ordered Hf$_{0.5}$Ti$_{0.5}$O$_{2}$ (1 0 0) surface (P$\bar{4}$2$_{1}$m), 9.4 Å film
functional: PBE
ionization potential: 7.55 eV

Al$_{4}$CoRhRu$_{2}$ (P4/mmm), substitutional molybdenum impurity at the ruthenium site, 25% Mo
functional: LAK
DOS near E$_{F}$ (about ±0.4 eV): 0.324 states/eV per atom
spin polarization near the Fermi level: -23.61 %
total magnetic moment per cell: 3.315 μB
max. atomic spin moment m$_{s}$: 1.799 μB

ordered Ga$_{0.5}$Al$_{0.5}$N, (110)-oriented film, about 8 Å thick ({100} on the underlying cubic axes)
functional: r²SCAN
ionization potential: 4.44 eV

ZrO$_{2}$ (1 0 0) surface (Pca2$_{1}$), 5.3 Å film
functional: HSE06@PBE
theoretical minimum direct band gap: 5.623 eV
measured: bulk ZrO2 (monoclinic, P21/c): smallest direct gap 5.3 eV (electron energy loss spectroscopy)

FeNi (10$\bar{1}$0) surface (R$\bar{3}$m), 4.3 Å film
functional: PBEsol
surface energy per unit area: 2.61 J/m^2

MgTe$_{3}$ (P$\bar{4}$2$_{1}$m)
functional: PBEsol
lattice parameter a: 7.772 Å
c lattice constant: 4.337 Å
crystal density: 5.160 g/cm^3
nearest-neighbor distance averaged over all atoms: 2.857 Å
smallest interatomic separation: 2.856 Å

γ-InSe (R3m), two-dimensional structure, 1 layer
functional: PBE0@PBE
electron affinity χ: 3.81 eV
measured: InSe (layered, R3m): electron affinity 4.45 eV (few layers)

Ga2InP3 (P3m1), Ti substituting for Ga (site 1 of 2), 1 in 8
functional: LDA
remark: doubtful
total magnetic moment per cell: 1 μB
max. atomic spin moment m$_{s}$: 0.586 μB

MoZrN$_{2}$ (P$\bar{6}$m2), substitutional oxygen impurity at the nitrogen site, 1 in 18
functional: r2SCAN+D3(BJ)
DOS near E$_{F}$ (about ±0.4 eV): 0.466 states/eV per atom

KNaTaNbO6 (Pmmm)
functional: r²SCAN
mean atomic volume: 12.7 Å³/atom

Cd$_{3}$ZnMg$_{2}$O$_{6}$ (Cm)
functional: SevenNet-l3i5 (machine-learned potential)
formation energy: -1.60 eV/atom

MgIr2Si (Fm-3m)
functional: r²SCAN
DOS near E$_{F}$ (about ±0.2 eV): 0.319 states/eV per atom
Fermi velocity averaged over the Fermi surface: 3.593 10⁵ m/s

Co3Ni2Si10 (Immm)
functional: PBE
DOS near E$_{F}$ (about ±0.4 eV): 0.223 states/eV per atom

ordered AgIn$_{0.5}$Ga$_{0.5}$Se$_{2}$ (1 0 0) surface (I$\bar{4}$), 9.0 Å film
functional: PBE+D3
remark: doubtful: it includes the strain energy of another functional's geometry
surface energy per unit area: 0.82 J/m^2

SnO (Pmn2$_{1}$), two-dimensional structure, 4 layers
functional: r²SCAN
ionization potential: 5.22 eV
measured: SnO (P4/nmm): ionisation energy 4.65 eV (film, p-type, measured in air, photoelectron spectroscopy in air)

Al$_{2}$BaP$_{2}$ (11$\bar{2}$0) surface (P6$_{3}$/mmc), 6.0 Å film
functional: PBE
vacuum work function: 3.30 eV